Calculations on monoclinic HfO<sub>2</sub> with rSCAN yield a theoretical E<sub>g</sub>^dir of 4.658 eV. Experiment gives it a smallest direct gap of 5.61 eV (monoclinic, powder, 300 K, diffuse reflectance).
Calculations on hexagonal BaTiO3 in P63/mmc (+2% uniaxial strain along [1-100]) with r²SCAN yield a theoretical E<sub>g</sub>^dir of 2.189 eV. Experimentally, unstrained BaTiO3 (P4mm) has a smallest direct gap of 3.05 eV (298 K, optical absorption).
With r²SCAN, we obtain for Cu3VSeS3 in R3m (+2.25% biaxial strain in the (0001) plane) a theoretical E<sub>g</sub>^dir of 1.450 eV.
With HSE06@PBE, we obtain for GeSiO<sub>4</sub> in C2, no. 5 (at the lattice parameters of SnSiO<sub>4</sub>) a theoretical E<sub>g</sub>^dir of 6.101 eV.
With HSE06@PBE, we obtain for Al<sub>5</sub>GaSb<sub>6</sub> in P31m, no. 157 a theoretical E<sub>g</sub>^dir of 1.385 eV.
Calculations on C<sub>3</sub>Si in R3m, no. 160 with HSE06@PBE yield a theoretical E<sub>g</sub>^dir of 4.231 eV.
With mBJ, we obtain for wurtzite GaAs a theoretical E<sub>g</sub>^dir of 1.512 eV. As measured, GaAs (sphalerite, F-43m) has a band gap of 1.43 eV (at Γ).
With r²SCAN, we obtain for delafossite CuScO<sub>2</sub> in R-3m, no. 166 a theoretical E<sub>g</sub>^dir of 2.466 eV. As measured, it has an optical gap of 3.88 eV (3-layer polytype, powder, UV-vis absorption spectra).
Calculations on zhangpeishanite (BaFCl) with HSE06@PBE yield a theoretical E<sub>g</sub>^dir of 6.868 eV.
With PW91, we obtain for orthorhombic MgSiO<sub>3</sub> perovskite (uniaxially strained by +1.5% along [100]) a theoretical E<sub>g</sub>^dir of 5.801 eV. As measured, unstrained MgSiO3 (enstatite, Pbca) has a band gap of 8.8 eV (300 K, normal-incidence specular reflectance).
With HSEsol, we obtain for Ba<sub>2</sub>SnPbO<sub>6</sub> in P4/mmm, no. 123 (P = 10 GPa) (remark: doubtful: the step to a band edge, which was taken from another method's bands, may not hold here) a theoretical E<sub>g</sub>^dir of 1.974 eV.
Calculations on Be<sub>4</sub>Se<sub>3</sub>S in P-43m, no. 215 (-1% (111) biaxial strain) with GGA-PBE yield a theoretical E<sub>g</sub>^dir of 2.519 eV.